Within SCAN+rVV10, HoAl2 (Fd-3m) (remark: not the ground state) is found to have a density of states within about 0.2 eV of the Fermi level of 2.232 states/eV per atom, a spin polarisation near the Fermi level of -72.70 % and a largest spin moment on one atom of 3.646 μB. In the lab, it shows an ordered moment of 8.6 μB (for Ho, polarized neutron diffraction).
Within PBEsol, rhombohedral B2Al3N3P2 (R3m) is found to have a density of states within about 0.2 eV of the Fermi level of 0.151 states/eV per atom.
Within vdW-DF2, monoclinic Ni5Ge (C2/m) (ε_biax = +2% in the (100) plane) is found to have a density of states within about 0.2 eV of the Fermi level of 1.282 states/eV per atom, a spin polarisation near the Fermi level of -30.63 % and a largest spin moment on one atom of 0.209 μB.
Tl2RuCl2Br4 (C2/m) was studied in N12, where its density of states within about 0.2 eV of the Fermi level equals 0.596 states/eV per atom, its spin polarisation near the Fermi level equals -98.41 % and its largest spin moment on one atom equals 1.325 μB.
MnPd3Zn4 (P4/mmm) was studied in r2SCAN, where its density of states within about 0.2 eV of the Fermi level equals 0.415 states/eV per atom, its spin polarisation near the Fermi level equals -11.78 % and its largest spin moment on one atom equals 3.516 μB.
Within LDA, Sc2RuPd (Fm-3m) (on the lattice of Sc2RuNi) is found to have a density of states within about 0.2 eV of the Fermi level of 0.368 states/eV per atom and a mean Fermi velocity of 4.958 10⁵ m/s.
Within PBEsol+SOC, rhombohedral Al4PtCo2Ir (R-3m) is found to have a density of states within about 0.2 eV of the Fermi level of 0.381 states/eV per atom, a largest spin moment on one atom of 0.685 μB and a largest orbital moment on one atom, in size of 0.017 μB.
Within LDA, Hf2Ni2SiGe3 (Amm2) is found to have a density of states within about 0.2 eV of the Fermi level of 0.289 states/eV per atom.
Within HSE06, orthorhombic Sn2Cu3Au3 (Pmmm) is found to have a density of states within about 0.2 eV of the Fermi level of 0.242 states/eV per atom.
Within BLYP, monoclinic NbZr2CrN4 (C2/m) is found to have a density of states within about 0.2 eV of the Fermi level of 0.440 states/eV per atom, a spin polarisation near the Fermi level of 16.04 % and a largest spin moment on one atom of 2.269 μB.
Within PBEsol, CaCu4In (F-43m) is found to have a density of states within about 0.2 eV of the Fermi level of 0.460 states/eV per atom.
Within PBEsol, rhombohedral TlHgAsSe (R3m) is found to have a density of states within about 0.2 eV of the Fermi level of 0.049 states/eV per atom.